Computed values

With DFT-PBEsol, we obtain for trigonal Ga₂Al₂AsBi₃ (#156) (at the lattice parameters of Ga₂Al₂AsSb₃) a lowest optical phonon at the zone centre (negative if imaginary) of 16.77 cm⁻¹. Calculations on trigonal CuGaSe₂ (copper gallium selenide) (#156) with PET-OMat-S (machine-learned potential) yield a volume of 22.9 Å³ per atom. Measurements on CuGaSe2 (I-42d) find a volume of 21.76 Å³/atom (293 K, diffraction). With DFT-PBEsol, we obtain for LiBaN (Pnma) a lowest optical phonon at the zone centre (negative if imaginary) of 30.77 cm⁻¹, a mean lattice thermal conductivity at 300 K of 2.605 W/(m K) and a mean lattice thermal conductivity at 300 K with a single isotope of each element of 2.621 W/(m K). Calculations on Hf3SnO8 (I-42m) (+3.6% biaxial strain in the (001) plane) with mBEEF yield a volume of 11.7 Å³ per atom. Calculations on Ti4MgC2P (P-6m2) with DFT-HSE06 (remark: without LO-TO splitting) yield a highest zone-center phonon frequency of 617 cm⁻¹. Calculations on orthorhombic Sc₃AlSi₂ (scandium aluminum silicide) (#71) (shear strain of +1.12% between the [100] and [010] directions) with optPBE-vdW yield a density of states within about 0.2 eV of the Fermi level of 0.612 states/eV per atom, an energy relative to the unstrained cell of 0.720 meV/atom and a shear stress of 1.083 GPa. With vdW-DF-cx, we obtain for monoclinic In₂B₂N₂SbAs (#8) a density of states within about 0.2 eV of the Fermi level of 0.103 states/eV per atom. Calculations on TaRuNiZn (F-43m) with PBEsol+SOC yield a density of states within about 0.2 eV of the Fermi level of 0.733 states/eV per atom. Calculations on rhombohedral InB₃Sb₂As₂ (#160) with HSEsol yield a density of states within about 0.2 eV of the Fermi level of 0.054 states/eV per atom. With r2SCAN+D3(BJ), we obtain for trigonal Sn₄TiS₄Se₆ (#156) a density of 5.147 g/cm³, a mean distance to the nearest neighbour of 2.610 Å, a lattice constant a of 3.714 Å, a lattice constant c of 30.38 Å and a mean distance from the Ti site to its 6 nearest neighbours of 2.541 Å. With MACE-MPA-0 (machine-learned potential), we obtain for orthorhombic intermetallic Ti₃In₅ (#47) a bulk modulus of 83 GPa. With DFT-r2SCAN, we obtain for Be3ZnS3Se (P3m1) a formation energy of -1.06 eV per atom. With DFT-PBEsol, we obtain for monoclinic Pb₂CdSn₃Te₆ (lead cadmium tin telluride) (#12) (remark: without LO-TO splitting) a highest zone-center phonon frequency of 116 cm⁻¹. With DFT (LDA), we obtain for galena (PbS) a volume of 25.1 Å³ per atom. Measurements on it find a volume of 25.91 Å³/atom (150 K, diffraction). Calculations on cubic Cs₂KCoH₆ (cesium potassium cobalt hydride) (#225) with MACE-MPA-0 (machine-learned potential) yield a bulk modulus of 23 GPa. Calculations on SrHfO3 (Cmcm) (+3% biaxial strain in the (001) plane, other dimensions held) with DFT-PBEsol yield an energy relative to the unstrained cell of 23.41 meV/atom and a mean in-plane stress, positive in tension of 8.753 GPa. Calculations on tetragonal InBN₂ (#115) with PET-MAD-S 1.6+D3(BJ) (machine-learned potential) yield a bulk modulus of 226 GPa. With DD-r2SCANH+SOC, we obtain for monoclinic CsInS₂ (cesium indium sulfide) (#15) (at the lattice parameters of CsGaS₂) a calculated band gap of 4.64 eV. Calculations on cubic intermetallic BaAg₄La (#216) with BEEF-vdW yield a volume of 26.0 Å³ per atom. With TM, we obtain for monoclinic Be₃MgCd₂Se₆ (beryllium magnesium cadmium selenide) (#5) a volume of 21.7 Å³ per atom. Calculations on Ca4Bi6O13 (Amm2) (at 15 GPa) with DFT-HSE06 yield a calculated smallest direct gap of 2.734 eV. When Ca4Bi6O13 (Amm2) at ambient pressure is measured, the band gap is 2.82 eV (powder, diffuse reflectance). With MACE-MPA-0 (machine-learned potential), we obtain for monoclinic ordered Cs₀.₅K₀.₅TlO (#8) a volume of 27.5 Å³ per atom. Calculations on Mg5Y (Cmmm) (+3.6% shear strain between [001] and [100]) with HSE12s yield a density of states within about 0.2 eV of the Fermi level of 0.482 states/eV per atom, an energy relative to the unstrained cell of 3.505 meV/atom and a shear stress of 1.254 GPa. With DFT-r2SCAN, we obtain for tetragonal CuAl₃As₂Se₂ (#115) a calculated band gap of 1.40 eV. Calculations on tetragonal Ti₅SnIn₂O₂ (titanium tin indium oxide) (#139) with DFT-HSE06 yield a density of states within about 0.4 eV of the Fermi level of 0.563 states/eV per atom and a highest zone-centre vibration of the computed cell of 548.5 cm⁻¹. With DFT (LDA), we obtain for tetragonal HfTiN₂S (#107) a lowest optical phonon at the zone centre (negative if imaginary) of 61.92 cm⁻¹. With SevenNet-0 (machine-learned potential), we obtain for hexagonal intermetallic ReIn (#191) a formation energy of 0.40 eV per atom. With DFT-PBEsol, we obtain for SnCo3Ge2 (P6/mmm) a calculated band gap of 0.00 eV. Calculations on tetragonal MgCuP (magnesium copper phosphide) (#129) with DFT-HSE06 (remark: doubtful: it includes the strain energy of another functional's geometry) yield a formation energy of -0.51 eV per atom. Calculations on tetragonal intermetallic CdZrZn₂ (#123) with WC yield a density of states within about 0.2 eV of the Fermi level of 0.456 states/eV per atom and a mean Fermi velocity of 6.121 10⁵ m/s. With DFT-HSE06, we obtain for Mg2GeO4 (Imma) a lattice constant a of 5.818 Å, a lattice constant b of 11.76 Å, a lattice constant c of 8.390 Å, a density of 4.287 g/cm³, a mean distance to the nearest neighbour of 1.860 Å and a shortest distance from Mg to its first shell of neighbours of 2.037 Å. As measured, Mg2GeO4 (olivine, Pnma) has a density of 4.018 g/cm³ (298 K). Calculations on tetragonal intermetallic MnRuNiGa (#119) with optB88-vdW yield a net magnetic moment of 1.00 μB per atom.